First-principles data

(010)-oriented Sr₂HfBiO₆ surface [P2₁/c, no. 14], film 8.9 angstroms in thickness by HSE06 (remark: doubtful: a missing or small moment may come from starting with too little spin, or none) => E$_{vac}$ − E$_F$ 5.8 eV
Rb$_3$K$_2$AgSb$_2$ [R$\bar{3}$m], neutral point defect $\mathrm{Vac_{Sb}}$, 32-atom simulation cell, with respect to the elemental phases by MACE-MPA-0 (machine-learned potential) => energy of formation 2.3 eV
Y$_2$AlN$_3$ [C2/m] by r²SCAN => atomic volume 13 Å³/atom
LiH$_2$N, neutral point defect $\mathrm{Vac_{Li}}$ in a sheet, 48-atom simulation cell, with respect to the elemental phases by MACE-MPA-0+D3(BJ) (machine-learned potential) => energy of formation 1.7 eV
GaAlSeS [P3m1], 2D sheet, layer count 2 by vdW-DF3-opt1 (remark: doubtful) => CBM depth below vacuum 3.6 eV
TiIrPdCu [F-43m], (110) surface, 4.3 Å film by HSE12s (remark: doubtful: the cells may differ in a second way, such as a distortion that only some of them made, so their differences needn't come from the stated change) => E$_{vac}$ − E$_F$ 4.5 eV
D019 Ni$_3$In, point defect $\mathrm{As_{In}}$, 1 in every 6 substituted by r²SCAN (remark: doubtful) => net spin magnetic moment per cell 4.559 Bohr magnetons
Mg$_{14}$CuBi [P$\bar{6}$m2], point defect $\mathrm{Al_{Mg}}$ (next to 12 Mg), doped with 2.38% aluminum by HSE06 => DOS within ~0.4 eV of E$_F$ 0.325 states/eV per atom
YScNb$_2$O$_8$ [I$\bar{4}$] by r²SCAN => atomic volume 12 Å³/atom
PtPdSi [P4/nmm], point defect $\mathrm{Ga_{Si}}$, 1 in every 8 substituted by HSE06 => substitution energy E$_{sub}$ -0.2 eV
Fe3PdNi4 [Pmma], Co substituting for Fe (site 3 of 3), 1 in 12 by r²SCAN+rVV10 => DOS within ~0.4 eV of E$_F$ 0.661 states/eV per atom, spin polarization around the Fermi energy -58.62 %, net spin magnetic moment per cell 47.24 Bohr magnetons, largest atomic spin magnetic moment 3.195 Bohr magnetons
Ti$_3$Ru$_2$ [P4/mmm], neutral point defect $\mathrm{Ti_{Ru}}$ (site 2 of 2), Ru-rich limit, 40-atom supercell by HSE06 (remark: doubtful: it includes the strain energy of another functional's geometry) => energy of formation 4.0 eV
ZrSn$_3$Se$_8$ [P2/m], point defect $\mathrm{Bi_{Se}}$ (site 1 of 3), 1 in every 16 substituted by HSE06+D3(BJ) => calculated highest occupied to lowest unoccupied eigenvalue gap 0.000 eV
IrB$_3$ [P$\bar{6}$m2] by PET-OMAD-S (machine-learned potential) => ΔH$_f$ -0.1 eV atom⁻¹
Au$_7$AgIn$_2$Sb$_2$ [I4/mmm], point defect $\mathrm{Pb_{Sb}}$, 1 in every 4 substituted by r²SCAN => DOS within ~0.4 eV of E$_F$ 0.405 states/eV per atom
Cu2HgSnSe4 [Amm2] by r²SCAN => DOS within ~0.4 eV of E$_F$ 0.295 states/eV per atom
Mg$_2$C$_3$ [C2/m], point defect $\mathrm{Ag_{Mg}}$, 1 in every 24 substituted by PBEsol (remark: doubtful) => substitution energy E$_{sub}$ 2.8 eV
Ir$_2$Ni [Pnma] by vdW-DF3-opt2 => DOS within ~0.4 eV of E$_F$ 1.366 states/eV per atom
Ru$_2$Ni$_3$CuAl$_6$ [P4mm], neutral point defect $\mathrm{Vac_{Ru}}$ (site 1 of 2), 48 atoms per supercell by r²SCAN+rVV10 => DOS within ~0.4 eV of E$_F$ 0.370 states/eV per atom
Ba$_2$AgO$_4$ [I4/mmm], (100) slab, slab thickness = 10.3 Å by LDA => DOS within ~0.2 eV of E$_F$ 0.776 states/eV per atom
wurtzite ZnTe, point defect $\mathrm{P_{Zn}}$, 1 in every 18 substituted by r²SCAN => net spin magnetic moment per cell 1 Bohr magnetons, largest atomic spin magnetic moment 0.467 Bohr magnetons
CuMn$_2$Sn$_2$ [Pmma], point defect $\mathrm{Al_{Sn}}$ (6-fold site), doped with 12.5% aluminum by PBEsol+DMFT => largest long-lived d-shell local moment in the paramagnetic state 2.884 Bohr magnetons, largest instantaneous d-electron local moment 3.197 Bohr magnetons
HfTiZn2 [P4/mmm], Sc substituting for Ti, 1 in 8 by r²SCAN => substitution energy E$_{sub}$ -0.1 eV
TaCo$_2$ [Cmcm] by PBEsol => atomic volume 12 Å³/atom; vs lab value: TaCo2 (Fd-3m): volume = 12.59 Å³/atom (diffraction)